xanthoconite silver orthothioarsenite by DFT-r2SCAN → shortest Ag–X distance (X in the first shell) 2.466 Å, largest Ag–ligand distance in the first coordination shell 2.599 Å
zinc tin trioxide (ZnSnO3) (space group C2/m, #12) by rigid-ion Morse (force field) → volume 13 Å3/atom
MnCoNi6 (space group P4/mmm), -2% uniaxial strain along [001] by DFT-PBEsol → mean ε_trans 0.781 %
Te2P2O9 (space group Cc, #9), uniaxial [100] strain of +1.5% by DFT-PBEsol → calculated band gap 3.6 eV; vs experiment: unstrained Te2P2O9 (Cc): band gap 4.3 eV
osmium sesquisilicide (Os2Si3) (space group P-4c2, #116) by DFT-PBEsol → E_form -0.5 eV per atom; vs experiment: Os2Si3 (Pbcn): formation enthalpy -0.429 eV/atom (298 K)
eta-Cu2In (space group P63/mmc, #194) by DFT-PBEsol → DOS near EF (about ±0.2 eV) 0.214 states/eV per atom
Ta2Nb3N5 (space group P-6m2), -2.4% biaxial strain in the (0001) plane by DFT-PBE → DOS near EF (about ±0.2 eV) 0.071 states/eV per atom
β-cristobalite silicon(IV) oxide (space group I-42d, #122), -0.5% isotropic strain within the (001) plane by PBE+D4 → calculated Eg^dir 6.013 eV; vs experiment: unstrained SiO2 (P42/mnm): optical gap 8.75 eV (single crystal, 290 K, optical absorption threshold)
Zn3InAlO6 (space group R3m, #160), -2% isotropic strain within the (0001) plane by DFT-PBE → εzz (z normal to the (0001) plane) 1.670 %
Al2B2N3P (space group Pmm2) by rev-vdW-DF2 → DOS near EF (about ±0.2 eV) 0.168 states/eV per atom
ScSn2BiO6 (space group Imm2, #44), pressurized to 6 GPa by DFT-PBE → electron effective mass m* 0.74 m₀
magnesium cobaltite (MgCo2O4) (space group Pmmn, #59), -3.6% isotropic strain within the (100) plane by DFT-r2SCAN → energy relative to the unstrained structure 31.37 meV/atom, average in-plane stress (tensile positive) -15.44 GPa
ScAlO3 (space group R3), R3 order with 50% unlike pairs by rigid-ion Morse (force field) → volume 10 Å3/atom; vs experiment: ScAlO3 (Pnma): volume 9.30 Å³/atom (diffraction)
ZrMoCN (space group R3m, #160) by SCAN → DOS near EF (about ±0.2 eV) 0.368 states/eV per atom, average Fermi velocity 5.033 10⁵ m/s
LiAgH2O2 (space group Pm) by LAK → calculated Eg^dir 2.151 eV
gamma-dicobalt silicate, uniaxial [001] strain of +2% by MACE-MPA-0 (machine-learned potential) → volume 10 Å3/atom; vs experiment: unstrained Co2SiO4 (Pnma): volume 10.51 Å³/atom (2 K, diffraction)
FeNi3Si4 (space group R3, #146) by DFT-PBEsol → DOS near EF (about ±0.2 eV) 0.381 states/eV per atom
Hf2Ti2TaN5 (space group Imm2) by revTPSS (remark: doubtful: it includes the strain energy of another functional's geometry) → E_form -1.6 eV per atom
Ge2SiC (space group Cm, #8), uniaxial [001] strain of +3% by DFT-PBEsol → DOS near EF (about ±0.2 eV) 0.114 states/eV per atom, energy relative to the unstrained structure 6.493 meV/atom, stress along the uniaxial loading direction (positive for tension) 4.311 GPa
ZrSnSe4 (space group P2/m) by DFT (LDA) → lowest zone-center optical phonon frequency (negative if imaginary) 37.52 1/cm
Hf3Zr3N4 (space group Cm), -1% uniaxial strain along [001] by DFT-PBEsol → DOS near EF (about ±0.2 eV) 0.450 states/eV per atom, energy relative to the unstrained structure 1.228 meV/atom, stress along the uniaxial loading direction (positive for tension) -2.905 GPa
zinc-blende aluminum monophosphide, ε_biax = +1.6% in the (110) plane, all other strains zero by DFT-PBE → harmonic mean of the directional hole effective masses 0.337 m₀, energy relative to the unstrained structure 6.359 meV/atom, average in-plane stress (tensile positive) 3.023 GPa
Co2Mn (space group I4/mcm, #140) by PET-OMat-S (machine-learned potential) → lowest zone-center optical phonon frequency (negative if imaginary) 50.26 1/cm
AlBCSe (space group P3m1), on the lattice of AlBCS by rev-vdW-DF2 → DOS near EF (about ±0.2 eV) 0.240 states/eV per atom, average Fermi velocity 9.798 10⁵ m/s